DFT results

Cr$_3$ZrN$_4$ [#65], at 9 GPa
functional: GGA-PBE
lattice constant a: 5.918 Å
lattice constant b: 8.450 Å
unit cell dimension c: 3.041 Å
mass density: 6.623 g/cm³
⟨d$_{NN}$⟩: 2.076 Å
minimum first-shell distance around N: 2.027 Å

Ti$_2$SnPb$_3$O$_9$ [#65]
functional: LAK
remark: doubtful
orientationally averaged effective hole mass (harmonic average): 0.579 m0

strontium diiodide (SrI$_2$) [#225]
functional: r²SCAN
atomic volume: 43.4 Å³ per atom
experimental value: SrI2 (Pbca): volume 41.45 Å³/atom (diffraction)

CsCl-type AlPd, (110) biaxial strain, ε = +0.5%
functional: MEAM (force field)
remark: without LO-TO splitting
highest Γ-point phonon frequency: 260 cm⁻¹

CuCo [#194], (0001) biaxial strain, ε = +0.5%
functional: MEAM (force field)
atomic volume: 11.7 Å³ per atom

S₂Te₂VW, freestanding sheet, +3% in-plane biaxial strain
functional: GGA-PBE
largest local magnetic moment (spin contribution): 0.000 μB
energy relative to the unstrained structure: 19.53 meV per atom
mean in-plane stress (σ$_{xx}$ + σ$_{yy}$)/2 (negative in compression): 3.143 N/m

MoSb [#187]
functional: r²SCAN
min. optical phonon freq. at Γ (imag. as negative): 236.4 cm⁻¹

Ga$_3$InSe$_3$S [#156], uniaxial strain ∥ [1$\bar{1}$00]: +4.5%, transverse dimensions constant
functional: r2SCAN+rVV10
energy relative to the unstrained structure: 14.00 meV per atom
longitudinal stress in uniaxial tension (+) or compression (−): 3.839 GPa

iron monoaluminide (FeAl) [#221]
functional: GGA-PBEsol
atomic volume: 11.5 Å³ per atom
experimental value: volume 12.32 Å³/atom (diffraction)

Y$_2$AsTe$_2$S [#164]
functional: SevenNet-0 (machine-learned potential)
remark: doubtful: it relaxed to a cell whose proportions differ from the given one's by over 8%
elastic stiffness coefficient c$_{44}$: 42.12 GPa
VRH Poisson's ratio: 0.345
polycrystalline longitudinal sound velocity: 4.383 km/s
v$_t$ (polycrystal): 2.131 km/s
Debye temperature from elastic constants: 239.8 K

H$_4$CoO$_2$BrCl [#8], non-spin-polarized
functional: GGA-PBE
remark: doubtful
relative energy (reference: run with ferromagnetic initial moments): 785.9 meV per Co atom

Sr$_3$AsBi [#221]
functional: r2SCAN+SOC
shear modulus (VRH average): 20.80 GPa
polycrystalline Young's modulus (Hill): 50.71 GPa
elastic stiffness coefficient c$_{11}$: 80.77 GPa
elastic stiffness coefficient c$_{12}$: 4.73 GPa
elastic stiffness coefficient c$_{44}$: 13.56 GPa
VRH Poisson's ratio: 0.219

Li$_4$Nb$_3$Ti [#229], (111) biaxial strain, ε = -3%
functional: r²SCAN
DOS within ~0.2 eV of E$_F$: 0.467 states/eV per atom
energy relative to the unstrained structure: 12.95 meV per atom
⟨σ$_∥$⟩ (tension positive): -4.668 GPa

SnGe$_3$S$_4$ [#6]
functional: LAK
orientationally averaged effective hole mass (harmonic average): 0.496 m0

hcp aluminium [#194]
functional: EAM (force field)
atomic volume: 17.0 Å³ per atom
experimental value: Al (Fm-3m): volume 16.41 Å³/atom (diffraction)

Al5Co3Ni2 [Cmmm]
functional: GGA-PBE
ΔH$_f$: -0.61 eV/atom

HInO$_2$ [#31], -3% [001] uniaxial strain
functional: GGA-PBEsol
maximum distance from O to its first-shell neighbors: 1.395 Å
mean strain normal to the load axis: 0.982 %

Hf2SSeTe2 [P3m1], P3m1 order with 10% unlike pairs
functional: r2SCAN+rVV10
DOS within ~0.4 eV of E$_F$: 0.172 states/eV per atom

Ge$_3$SiO$_8$ [#12], -1.6% [001] uniaxial strain
functional: GLLB-SC
orientationally averaged effective hole mass (harmonic average): 1.523 m0

GaIn$_3$Se$_4$ [#156]
functional: PET-OMat-S+D3(BJ) (machine-learned potential)
remark: without LO-TO splitting
highest Γ-point phonon frequency: 253 cm⁻¹

AuCuBrI [#25], at 3 GPa
functional: GGA-PBEsol
lattice constant a: 4.114 Å
lattice constant b: 4.164 Å
unit cell dimension c: 5.988 Å
mass density: 7.566 g/cm³
⟨d$_{NN}$⟩: 2.494 Å
minimum first-shell distance around Cu: 2.411 Å

4H-germanium, sheared by +1.12% between the [1$\bar{1}$00] and [0001] axes
functional: PET-OMat-S (machine-learned potential)
energy relative to the unstrained structure: 0.317 meV per atom
shear stress τ: 0.388 GPa

SnZrHfS$_6$ [#156], (0001) biaxial strain, ε = +2%
functional: optB88-vdW
calculated bandgap: 0.73 eV

CGeSi14 [P-42m]
functional: mBJ
calculated E$_g$ (direct): 0.944 eV